First-principles data

According to SevenNet-0 (machine-learned potential), Sn₈AuCo in C222, no. 21 (ε_[100] = -1%, uniaxial) has a mean atomic volume of 24.6 A^3/atom.
At the HSEsol level, a 2D sheet of HAlO₂ (uniaxial ΔL/L0 = +1.2% along the in-plane direction orthogonal to a shortest lattice vector) (remark: doubtful: the run may have ended in a false, metastable or unconverged electronic or spin state) shows an ionization potential (IP) of 7.03 eV.
At the DFT (PBE) level, Mo₅Ge₃ in I4/mcm, no. 140 (biaxially strained by -1.6% in the (001) plane) shows a calculated electronic band gap of 0.00 eV. When unstrained Mo5Ge3 (I4/mcm) is measured, the band gap is 0 eV (metallic, no gap).
According to DFT (PBEsol), a 2D sheet of indium(II) telluride has a lowest Γ-point phonon frequency excluding acoustic modes (imaginary reported as negative) of 30.62 1/cm.
According to BLYP, Ga₂NP in R3m, no. 160 (pressure: 3 GPa) has a DOS within ~0.2 eV of EF of 0.076 states/eV per atom.
At the PBE+U level, In2CrO5 in Cmcm shows a mean atomic volume of 13.5 A^3/atom.
At the DFT (PBE) level, CoCu3AgCd3 in P4mm (remark: not the ground state) shows a DOS within ~0.2 eV of EF of 0.560 states/eV per atom, a spin polarization ratio near the Fermi energy of -40.20 % and a largest atomic spin magnetic moment of 1.422 μ_B.
At the DFT-LDA level, A15 V₃Ge (biaxially strained by -3% in the (001) plane) shows a mean atomic volume of 12.3 A^3/atom. In experiments on unstrained V3Ge (Pm-3n), the volume is 13.48 Å³/atom (diffraction).
At the DFT-LDA level, BiY₂O₂ in I4/mmm, no. 139 (biaxially strained by -0.75% in the (001) plane) shows a mean atomic volume of 18.8 A^3/atom.
At the PET-OMat-S (machine-learned potential) level, MoLi₄O₄ in I4/m, no. 87 (remark: without LO-TO splitting) shows a highest phonon wavenumber at q = 0 (without LO–TO splitting) of 716 1/cm.
At the WC+SOC level, NbZrN₂ in P6̄m2, no. 187 (biaxially strained by -0.5% in the (0001) plane) shows a DOS within ~0.2 eV of EF of 0.361 states/eV per atom and an average vF of 4.366 10⁵ m/s.
According to r2SCAN meta-GGA, a 2D sheet of GaInSe₂ (in-plane strain: +0.75%, biaxial) has a hole effective mass (harmonic mean over directions) of 3.052 m_0, a strain-induced change in total energy of 0.846 meV/atom and a mean normal membrane stress (tension positive) of 0.622 N/m.
According to DFT (PBE), Ge₂ZrTiO₆ in Amm2, no. 38 (remark: doubtful) has an effective mass of electrons of 1.33 m_0.
At the PET-MAD-S 1.6 (machine-learned potential) level, AlGa₄N₅ in I4̄m2, no. 119 shows an E_form of -0.87 eV/atom.
At the DFT (PBEsol) level, a 2D sheet of HgZnBr₄ shows an effective mass of electrons of 0.43 m_0.
At the DFT (PBEsol) level, WMoB₈ in C2/m, no. 12 (ε_[001] = +2.4%, uniaxial) shows a lattice parameter a of 7.563 angstrom, a b lattice parameter of 2.936 angstrom, a lattice constant c of 7.782 angstrom, a density of 7.119 g/cm³, an average nearest-neighbour interatomic distance of 1.879 angstrom and a min. B–1NN distance of 1.795 angstrom.
At the DFT (PBEsol) level, V₂ZrHfSi₂Ge₂ in Pmm2, no. 25 (-2.25% [001] uniaxial strain, lateral dimensions fixed) shows an average nearest-neighbour interatomic distance of 2.624 angstrom, a min. Zr–1NN distance of 2.689 angstrom and a maximum distance from Zr to its first-shell neighbors of 2.900 angstrom.
At the MACE-MPA-0 (machine-learned potential) level, Ge₂SiN₄ in P2₁/m, no. 11 (biaxially strained by +2% in the (001) plane) shows a strain-induced change in total energy of 9.810 meV/atom and a mean in-plane stress σ∥ (positive = tensile) of 6.368 GPa.
According to DFT-LDA, SiSn in Pmma has a mean atomic volume of 25.6 A^3/atom.
According to PBE+D3(BJ), In₅Cu₂ in I4/mmm, no. 139 has a DOS within ~0.2 eV of EF of 0.447 states/eV per atom.
According to rev-vdW-DF2, Sn₂Ge₂SeTe₃ in Pm, no. 6 has a min. Se–1NN distance of 2.538 angstrom and a maximum distance from Se to its first-shell neighbors of 2.835 angstrom.
At the PBE+U level, CrAgAs₂O₇ in C2, no. 5 shows an E_form of -1.62 eV/atom.
At the DFT (PBE) level, GaNi₃MnSi in Pmma, no. 51 shows a largest atomic spin magnetic moment of 2.750 μ_B.
At the B3LYP level, GaAl₂In₉Te₃Se₉ in P31m, no. 157 shows a calculated electronic band gap of 1.55 eV.